First-principles data

Calculations on rhombohedral rubidium lanthanum sulfide RbLaS2 in No. 166 with PBEsol+D3(BJ) yield a calculated maximum bandgap in the neighbourhood of the Fermi energy of 2.536 eV and a calculated electronic gap between occupied and empty levels of 2.536 eV. Measurements on RbLaS2 (R-3m) find a band gap of 3.84 eV (doped, band edge in photoluminescence excitation).
Calculations on Te at the Se position (TeSe) in hexagonal ordered InSe0.5S0.5 in No. 187 (sublattice concentration 1/8) with HSE06@PBE yield a calculated maximum bandgap in the neighbourhood of the Fermi energy of 1.046 eV and a calculated electronic gap between occupied and empty levels of 1.046 eV.
With DFT-r2SCAN, we obtain for C at the N position (CN) (site 2 of 4) in monoclinic ordered Ga0.25Al0.75N in No. 6 (sublattice concentration 1/16) a calculated maximum bandgap in the neighbourhood of the Fermi energy of 3.001 eV and a calculated electronic gap between occupied and empty levels of 0.598 eV. When Ga0.25Al0.75N (alloy, wurtzite, P63mc) is measured, the band gap is 5.25 eV (film, 300 K, deep-UV photoluminescence).
With PBE0, we obtain for Ni substituting for Zn (site 2 of 6) in MgZn3O4 in Pm (1 in 12) (remark: doubtful: the step to a band edge, which was taken from another method's bands, may not hold here) a calculated maximum bandgap in the neighbourhood of the Fermi energy of 2.478 eV and a calculated electronic gap between occupied and empty levels of 2.478 eV. In the lab, MgZn3O4 (alloy, P63mc) shows a band gap of 3.83 eV (film, optical absorption).